{"compound": "orthorhombic CrTi7", "space_group": "Cmmm, orthorhombic", "method": "HSE06", "calculated band gap [eV]": 0.00}
{"compound": "cubic Li6SbO5I", "space_group": "F-43m, cubic", "method": "LDA", "mean electron effective mass [electron masses]": 0.47}
{"compound": "1T-PdSe2", "space_group": "P-3m1", "system": "at 4 GPa", "method": "LDA", "remark": "doubtful: the k-mesh, or the interpolation on it, may be too coarse", "lowest optical phonon at the zone centre (negative if imaginary) [cm⁻¹]": 120.0}
{"compound": "LaY2In", "space_group": "Pmm2", "method": "r2SCAN", "remark": "without LO-TO splitting", "highest zone-center phonon frequency [cm⁻¹]": 143}
{"compound": "trigonal Zr2NbSiC4", "space_group": "P3m1, trigonal", "method": "r2SCAN+D3(BJ)", "volume [Å³ per atom]": 14.2}
{"compound": "triclinic SbAs3O4F4", "space_group": "P1, triclinic", "method": "WC", "hole mass (harmonic mean over directions) [m_e]": 1.718}
{"compound": "hexagonal GaAlCu2O4", "space_group": "P-6m2, hexagonal", "system": "2/2 SL", "method": "PET-MAD-S 1.6 (machine-learned potential)", "mean lattice thermal conductivity at 300 K [W/(m K)]": 31.41, "lattice thermal conductivity across the c axis at 300 K [W/(m K)]": 26.02, "lattice thermal conductivity along the c axis at 300 K [W/(m K)]": 42.17, "mean lattice thermal conductivity at 300 K with a single isotope of each element [W/(m K)]": 32.00}
{"compound": "hexagonal Co5Mg", "space_group": "P-62m, hexagonal", "system": "lattice parameters set to MgRh5 values", "method": "PBEsol", "mean distance to the nearest neighbour [Å]": 2.481, "mean distance from the Co site to its 12 nearest neighbours [Å]": 2.680}
{"compound": "Ga2Al2P3N", "space_group": "R3m", "method": "PET-OMat-S (machine-learned potential)", "lowest optical phonon at the zone centre (negative if imaginary) [cm⁻¹]": 65.59}
{"compound": "α-cristobalite SiO2", "system": "[001] axis strained uniaxially by +1%", "experimental value": "unstrained SiO2 (P41212): volume 14.40 Å³/atom (338 K, diffraction)", "method": "non-SCC DFTB (tight binding)", "volume [Å³ per atom]": 13.7}
{"compound": "LaGa3Al4", "space_group": "P4/mmm", "method": "PET-OMat-S (machine-learned potential)", "volume [Å³ per atom]": 20.3}
{"compound": "trigonal LaCsSe2", "space_group": "P-3m1, trigonal", "method": "PBEsol", "bulk modulus [GPa]": 33}
{"compound": "tetragonal ZnCu2I4", "space_group": "I-42m, tetragonal", "method": "PBEsol", "elastic constant C13 [GPa]": 19.12, "elastic constant C33 [GPa]": 34.44, "elastic constant C44 [GPa]": 18.08, "Poisson's ratio (Hill average)": 0.273, "longitudinal speed of sound in a polycrystal [km/s]": 2.721, "transverse speed of sound in a polycrystal [km/s]": 1.520}
{"compound": "orthorhombic GaAlFe", "space_group": "Fdd2, orthorhombic", "method": "r2SCAN", "hole mass (harmonic mean over directions) [m_e]": 0.271, "highest zone-centre vibration of the computed cell [cm⁻¹]": 418.5, "energy of mixing from FeAl2 and FeGa2 in the Fddd structure [meV/atom]": -25.19}
{"compound": "trigonal WMoSe3Te", "space_group": "P3m1, trigonal", "method": "r2SCAN+D3(BJ)", "remark": "without LO-TO splitting", "highest zone-center phonon frequency [cm⁻¹]": 330}
{"compound": "Rh2CuSi", "space_group": "Fm-3m", "method": "PBEsol", "lowest optical phonon at the zone centre (negative if imaginary) [cm⁻¹]": 195.3}
{"compound": "cubic AgAuSrBa", "space_group": "F-43m, cubic", "method": "r2SCAN", "resistivity at 300 K [μΩ cm]": 26.3}
{"compound": "rhombohedral HfKTe2", "space_group": "R3m, rhombohedral", "method": "PBEsol", "remark": "doubtful: it relaxed to a cell whose proportions differ from the given one's by over 8%", "volume [Å³ per atom]": 29.9}
{"compound": "rhombohedral NbZrPb2O6", "space_group": "R3m, rhombohedral", "method": "rSCAN", "density of states within about 0.2 eV of the Fermi level [states/eV per atom]": 0.419}
{"compound": "rhombohedral GaIn2Sc2N5", "space_group": "R-3m, rhombohedral", "method": "LDA (VWN)", "calculated smallest direct gap [eV]": 1.713}
{"compound": "Mg4AgPt3Sb4", "space_group": "P-43m", "method": "LAK", "volume [Å³ per atom]": 22.0}
{"compound": "monoclinic BiLaCs2S4", "space_group": "P2/m, monoclinic", "method": "PBEsol", "mean electron effective mass [electron masses]": 0.38}
{"compound": "L12 Fe3Ga", "space_group": "Pm-3m", "system": "+3% shear strain between [001] and [110]", "method": "r2SCAN+SOC", "calculated band gap [eV]": 0.00}
{"compound": "rhombohedral AlIn4N5", "space_group": "R3m, rhombohedral", "system": "[1-100] axis strained uniaxially by -4.5%", "method": "r2SCAN", "lowest optical phonon at the zone centre (negative if imaginary) [cm⁻¹]": 50.15}